When a sheet of PtTaVS6 is calculated with DFT (LDA), the mean nearest-neighbor separation is 2.374 Å, the vertical height h between the lowest and highest atoms is 2.869 Å, the unit-cell edge length a is 5.743 Å and the ⟨dNN⟩ (Pt site, 6-fold coordination) is 2.378 Å.
We ran DFT (LDA) on a sheet of AuAlSe2 (remark: doubtful) and found that its CBM depth below vacuum is 4.43 eV.
We ran PET-OMAD-S+D3(BJ) (machine-learned potential) on Bi4Te2Se (space group R-3m) (+1.6% uniaxial strain along [1-100]) and found that its V/N is 30.5 A^3/atom.
We ran PBE+D3(BJ) on trigonal WSSe (space group P-3m1) and found that its V/N is 18.6 A^3/atom.
We ran MACE-MPA-0+D3(BJ) (machine-learned potential) on orthorhombic Zn2NBr (space group Pnma) (+1.2% biaxial strain in the (100) plane) and found that its V/N is 18.3 A^3/atom.
We ran DFT-PBE on LaYAl2O6 (space group R32) (-2.4% biaxial strain in the (0001) plane) and found that its theoretical band gap Eg is 4.45 eV.
When orthorhombic GeSi2O6 (space group C222) is calculated with HSE06@PBE, the theoretical band gap Eg is 6.66 eV.
We ran DFT-PBEsol on rhombohedral Nb3BaO6 (space group R3m) (-0.5% uniaxial strain along [0001]) and found that its V/N is 12.1 A^3/atom. In experiments on unstrained Nb3BaO6 (R3m), the volume is 13.19 Å³/atom (diffraction).
When trigonal Sn2InPd (space group P-3m1) (-1.2% biaxial strain in the (10-10) plane) is calculated with PET-OMat-S (machine-learned potential), the V/N is 24.7 A^3/atom.
When Ta2Nb2CN3 (space group P3m1) is calculated with DFT-PBE, the density of states within about 0.2 eV of the Fermi energy is 0.264 states/eV per atom.
When orthorhombic CuAgO (space group Cmme) is calculated with DFT-PBEsol (remark: doubtful), the formation energy from the elements is -0.27 eV/atom.
When rhombohedral Al5GaN6 (space group R3) (on the lattice of InAl5N6) is calculated with DFT-HSE06, the theoretical band gap Eg is 4.62 eV.
When trigonal Al3Ga2YN6 (space group P3m1) (+2% biaxial strain in the (11-20) plane) is calculated with DFT-PBEsol, the theoretical direct gap Eg,dir is 1.908 eV.
We ran HSE06@PBE on orthorhombic Sn2MgO3 (space group Cmc2_1) and found that its theoretical direct gap Eg,dir is 2.373 eV.
When MgAgAs-type SnAuSc is calculated with DFT-r2SCAN, the bulk modulus K is 101 GPa.
When In8Se7S (space group Pm) is calculated with HSE06@PBE, the theoretical band gap Eg is 1.09 eV.
We ran DFT-r2SCAN on InNaO (space group P4/mmm) (-0.5% biaxial strain in the (001) plane) and found that its density of states within about 0.2 eV of the Fermi energy is 0.194 states/eV per atom.
We ran PBE+D3(BJ) on monoclinic Se3Cl2 (space group P2_1/c) (+2.4% uniaxial strain along [100], other dimensions held) (remark: doubtful) and found that its harmonic mean of the directional hole effective masses is 1.237 m₀.
We ran DFT-PBE on monoclinic NbTaY2O8 (space group C2) (remark: doubtful: it includes the strain energy of another functional's geometry) and found that its formation energy from the elements is -3.24 eV/atom.
When monoclinic Cd6SSe5 (space group Cm) is calculated with PET-OMAD-S+D3(BJ) (machine-learned potential), the V/N is 26.7 A^3/atom.
When trigonal Al3PAs2 (space group P3m1) is calculated with DFT (LDA), the lowest zone-centre optic mode frequency (negative when imaginary) is 66.13 1/cm.
When trigonal ordered Hg0.5Zn0.5S (space group P3m1) is calculated with Stillinger-Weber (force field) (remark: without LO-TO splitting), the ω_max(Γ) is 450 1/cm.
When yavapaiite-type BaGeP2O8 (space group C2/m) (-1% uniaxial strain along [100]) is calculated with CHGNet 0.3.0 (machine-learned potential), the V/N is 13.5 A^3/atom. In experiments on unstrained BaGeP2O8 (C2/m), the volume is 12.95 Å³/atom (293 K, diffraction).
We ran DFT (LDA) on cubic Sn2Ir (space group Fm-3m) (at 3 GPa) (remark: without LO-TO splitting) and found that its ω_max(Γ) is 161 1/cm.
When tetragonal CuSe (space group P4/nmm) is calculated with PBEsol+D3(BJ), the density of states within about 0.2 eV of the Fermi energy is 0.672 states/eV per atom.
When trigonal Al3BP3Sb (space group P3m1) is calculated with PET-OMat-S (machine-learned potential) (remark: without LO-TO splitting), the ω_max(Γ) is 585 1/cm.
When In2CTe (space group R3m) is calculated with DFT-PBEsol, the unit-cell edge length a is 3.947 Å, the length of lattice vector c is 21.69 Å, the D_calc is 6.287 g/cm3, the mean nearest-neighbor separation is 2.362 Å, the smallest first-neighbour distance of indium is 2.173 Å and the distance from indium to the furthest atom in its first coordination sphere is 2.304 Å.
We ran DFT-PBE on a two-dimensional (2D) nanosheet of WSeTe (+1% biaxial strain in its plane) (remark: doubtful) and found that its CBM depth below vacuum is 4.07 eV.
We ran DFT-PBEsol on orthorhombic MoW2S9 (space group Cmmm) (at 2 GPa) and found that its density of states within about 0.4 eV of the Fermi energy is 0.594 states/eV per atom.
When monoclinic ordered Ni2Ge0.25Si0.75 (space group Pm) (-3.6% uniaxial strain along [001], other dimensions held) is calculated with DFT-r2SCAN, the density of states within about 0.4 eV of the Fermi energy is 0.388 states/eV per atom.
When trigonal SrGeP2 (space group P3m1) is calculated with DFT-r2SCAN (remark: doubtful), the density of states within about 0.2 eV of the Fermi energy is 0.287 states/eV per atom.
We ran MACE-MPA-0 (machine-learned potential) on rhombohedral ordered NiSi0.25Ge0.75 (space group R3) and found that its V/N is 12.5 A^3/atom.